1. GaNbC$_2$ (10-10) surface [No. 186], film thickness 5.9 Å: HSE06@PBE computed minimum direct energy gap 0.607 eV
2. ditantalum pentoxide [No. 65]: GLLB-SC computed minimum direct energy gap 5.031 eV; vs measured: Ta2O5 (Amm2): band gap 4.0 eV (powder, diffuse reflectance)
3. Zn$_3$SeTe$_2$ (11-20) surface [No. 156], film thickness 4.3 Å: DFT (r2SCAN) computed minimum direct energy gap 2.885 eV
4. ordered Cd$_{0.5}$Hg$_{0.5}$Se$_{0.5}$Te$_{0.5}$ (11-20) surface [No. 156], film thickness 9.1 Å: HSEsol computed minimum direct energy gap 1.750 eV
5. orthorhombic calcium dichloride (010) surface [No. 58], film thickness 12.8 Å: HSE06@PBE computed minimum direct energy gap 6.790 eV; vs measured: bulk CaCl2 (Pnnm): band gap 10.5 eV (single crystal, XPS and quantum yield)
6. ordered Ga$_{0.5}$Al$_{0.5}$As$_{0.5}$Sb$_{0.5}$ (11-20) surface [No. 156], film thickness 8.4 Å: DFT (LDA) computed minimum direct energy gap 1.145 eV
7. SnSiO4 [Pc], (010) surface, 5.3 Å film: DFT (PBEsol) computed minimum direct energy gap 2.815 eV
8. trirutile-type magnesium ditantalate: HSE06@PBE computed minimum direct energy gap 4.815 eV; vs measured: optical gap 4.28 eV (at an unstated temperature, from the absorption edge in transmission, on a single crystal)
9. NbSi$_2$C$_3$ (11-20) surface [No. 156], film thickness 6.3 Å: DFT (r2SCAN) computed minimum direct energy gap 0.225 eV
10. AgCuI$_2$ [No. 11]: PBE+D3(BJ) computed minimum direct energy gap 1.147 eV
11. rock salt strontium monotelluride (110) surface, film thickness 7.1 Å: DFT (PBE) computed minimum direct energy gap 0.989 eV; vs measured: bulk SrTe (Fm-3m): smallest direct gap 3.6 eV (optical spectroscopy)
12. 4H-Ge [P63/mmc], (0001) surface, 6.7 Å film, hydrogen-capped: HSEsol computed minimum direct energy gap 1.235 eV
13. rhombohedral germanium(II) telluride: PBE0@PBE computed minimum direct energy gap 1.577 eV
14. LiC (010) surface [No. 71], film thickness 12.0 Å: hybrid DFT (HSE06) computed minimum direct energy gap 4.117 eV
15. CsRb$_3$IrCuC$_4$ [No. 156]: hybrid DFT (HSE06) computed minimum direct energy gap 1.324 eV
16. Ga$_3$P$_2$As (100) surface [No. 119], film thickness 5.8 Å: DFT (PBE) computed minimum direct energy gap 0.755 eV